Simulation summary

PBEsol+SOC gives TaCo₄Au (F4̄3m, cubic) (remark: doubtful) a total magnetic moment per atom of 0.47 Bohr magnetons per atom.

HSE06 hybrid DFT predicts that Ba₂ULi₂S₅ (C2/m, monoclinic) has a total magnetic moment per atom of 0.20 Bohr magnetons per atom.

HSE06 hybrid DFT predicts that InN (P4₂/mnm, tetragonal) has a calculated energy gap of 0.82 eV. Experiment gives InN (phase not stated) a band gap of 0.7 eV (typical value).

r2SCAN meta-GGA gives Ta₄Pd (Fmmm, orthorhombic) (with the lattice vectors of Ta₄Ni) an avg. NN distance rNN of 2.740 angstrom and a mean distance between the palladium site and the 12 closest atoms of 2.842 angstrom.

MACE-MPA-0 (machine-learned potential) gives Ag₂AlInSTe₃ (P1, triclinic) a lowest optical-branch frequency at the BZ center (negative for an imaginary mode) of 30.16 1/cm.

r2SCAN meta-GGA predicts that SrAuCu4 (P-6m2) has a calculated density of 8.786 g/cm^3, an avg. NN distance rNN of 2.628 angstrom, a unit cell dimension a of 5.368 angstrom, a unit-cell edge length c of 4.080 angstrom and a mean distance between the gold site and the 6 closest atoms of 2.610 angstrom.

r2SCANh gives LiLuO₂ (I4₁/amd, tetragonal) (+1.5% biaxial strain in (110), no Poisson relaxation) a calculated energy gap of 5.38 eV.

r2SCAN meta-GGA gives SrCoNi4 (P-6m2) a formation enthalpy of 0.07 eV/atom.

RPA@r2SCAN gives TiTaNbCo (F4̄3m, cubic) a formation enthalpy of -0.04 eV/atom.

DFT (PBEsol) predicts that YTiAu₆ (Pmm2, orthorhombic) has a K0 of 146 GPa.

B3LYP gives BaGe₃Te₄ (Pm, monoclinic) a calculated energy gap of 1.40 eV.

BEEF-vdW predicts that BaSrMnZn₂As₂O₂ (I4mm, tetragonal) (+1% equibiaxial strain in (001)) (remark: doubtful: the average over energy may be far from the value at the Fermi level itself, and can even change the other way) has a mean density of states in a window of roughly ±0.2 eV centred on EF of 0.127 states/eV per atom and a spin polarization near EF of -26.91 %.

DFT-LDA gives Sc5In3 (Cmmm) (remark: doubtful: it includes the strain energy of another functional's geometry) a formation enthalpy of -0.42 eV/atom.

MACE-MPA-0 (machine-learned potential) predicts that ZrCo₅ (F4̄3m, cubic) has a K0 of 184 GPa.

DD-RSH-CAM+SOC gives Lu₂Si₂O₇ (C2/m, monoclinic) (sheared by +2.25% between the [001] and [010] axes) a calculated energy gap of 8.66 eV. As measured, unstrained Lu2Si2O7 (C2/m) has an optical gap of 7.15 eV (10 K, exciton peak in synchrotron VUV luminescence excitation).

MACE-MPA-0 (machine-learned potential) predicts that TiVGe (I4/mmm) has a formation enthalpy of -0.57 eV/atom.